First-principles data

Formula, Space group, Method, Result, lab value
LiYTe2, "I41/amd, No. 141", r2SCAN+rVV10, volume 28.6 Å³/atom, -
K3Cr2AgAs4, C2/m, r²SCAN, volume 26.9 Å³/atom, -
cinnabar (HgS), -, r2SCAN+D4, volume 24.4 Å³/atom, volume = 23.55 Å³/atom (diffraction)
CaMn2Sb2, "I4/mmm, No. 139", r2SCAN+rVV10, density 5.32 g/cm³; energy above competing phases 80 meV/atom; cohesive energy 3.49 eV/atom, -
V3ReB4, "Pmm2, No. 25", r²SCAN, bulk modulus 314 GPa, -
BaSc2F8, "C2/m, No. 12", r²SCAN, volume 12.3 Å³/atom, -
AuGaO2, R-3m, r2SCAN+rVV10, calculated band gap 0.23 eV, -
SrNi3Cu2Sb3, "Cmcm, No. 63", r²SCAN, volume 18.5 Å³/atom, -
CsZnBr3, "Pm-3m, No. 221", r2SCAN+rVV10, volume 29.1 Å³/atom, -
LiGaI3, "P21/m, No. 11", GGA-PBE, formation energy -0.78 eV/atom, -
Li2TaSbO6, "R3, No. 146", DD-r2SCANH with spin-orbit coupling, calculated band gap 5.93 eV, -
Yb2Pt2Br, "R-3m, No. 166", r²SCAN, largest atomic moment 0.12 μB; magnetisation 0.03 T; size of the spin polarisation at Fermi level 21 %; lead of parallel spins over the best other order 1 meV per magnetic atom, -